We ran r²SCAN0 on rhombohedral ErOF and found that its net spin moment is 1.00 μB per atom.
We ran DFT (PBEsol) on iron manganese palladium boride (Fe$_{6}$MnPdB$_{4}$) (space group #38) and found that its net spin moment is 0.99 μB per atom.
When intermetallic CoPt$_{3}$ (space group #12) (+3.6% isotropic strain within the (001) plane) is calculated with PBEsol+SOC, the net spin moment is 0.70 μB per atom. Measurements on unstrained Co0.25Pt0.75 (Pm-3m) find a saturation moment per atom of 0.61 μB.
We ran mTASK on K2FeGeTe4 (space group I-42m) (-1% uniaxial strain along [001]) and found that its net spin moment is 0.50 μB per atom.
We ran HSE06 hybrid DFT on chromium titanium arsenide (CrTiAs$_{2}$) (space group #164) (lattice fixed to that of CrHfAs$_{2}$) and found that its net spin moment is 0.00 μB per atom.
When intermetallic Mn$_{5}$Mo (space group #12) is calculated with r²SCAN+rVV10 (remark: doubtful), the net spin moment is 2.56 μB per atom.
We ran MS-PBEl on Rh2Ni3 (space group Immm) and found that its net spin moment is 0.81 μB per atom.
When intermetallic Fe$_{2}$RhAu (space group #12) is calculated with MS-B86bl, the net spin moment is 1.77 μB per atom.
We ran DFT (PBEsol) on intermetallic Sc$_{2}$CoIn (space group #123) and found that its net spin moment is 0.16 μB per atom.
When MnScAlS$_{2}$Se$_{2}$ (space group #1) is calculated with PBEsol+SOC, the net spin moment is 0.71 μB per atom.
We ran HSE06+D3(BJ) on PtNO$_{2}$F$_{6}$ (space group #65) (at 1 GPa) and found that its net spin moment is 0.10 μB per atom.
We ran r2SCAN meta-GGA on ordered Ni$_{2}$Sn$_{0.5}$Si$_{0.5}$O$_{4}$ (space group #216) (at 2 GPa) and found that its net spin moment is 0.57 μB per atom.
When VPt2S6 (space group C2/m) (on the lattice of SnPt2S6) is calculated with rVV10, the net spin moment is 0.12 μB per atom.
We ran r2SCAN meta-GGA on monoclinic Gd$_{2}$O$_{3}$ and found that its net spin moment is 2.80 μB per atom.
We ran PBEsol0 on manganese gallium selenide (MnGa$_{2}$Se$_{4}$) (space group #121) and found that its net spin moment is 0.00 μB per atom.
When Fe2GaC (space group C2/m) is calculated with OFR2 (remark: not the ground state), the net spin moment is 0.57 μB per atom.
We ran DFT-LDA on vanadium hafnium sulfide (VHfS$_{4}$) (space group #187) and found that its net spin moment is 0.10 μB per atom.
When sodium iron bromide (Na$_{2}$FeBr$_{4}$) (space group #65) is calculated with WC, the net spin moment is 0.57 μB per atom.
When calcium manganese oxide (CaMn$_{3}$O$_{6}$) (space group #146) is calculated with LDA+U, the net spin moment is 0.10 μB per atom.
We ran r2SCAN meta-GGA on intermetallic RuCo$_{2}$Ag (space group #156) (at 3 GPa) and found that its net spin moment is 0.85 μB per atom.
When GeCu$_{2}$O$_{4}$ (space group #70) is calculated with AM05+U, the net spin moment is 0.00 μB per atom.
When CrIn$_{2}$SbO$_{8}$ (space group #65) (lattice fixed to that of MoIn$_{2}$SbO$_{8}$) is calculated with M06-SX, the net spin moment is 0.08 μB per atom.
When intermetallic Mn$_{3}$Ga$_{2}$Al (space group #65) (+1.5% shear deformation between [010] and [001]) is calculated with mBEEF, the net spin moment is 1.40 μB per atom.
When intermetallic CoNi$_{2}$ (space group #139) (-1% isotropic strain within the (001) plane) is calculated with mBEEF, the net spin moment is 1.06 μB per atom.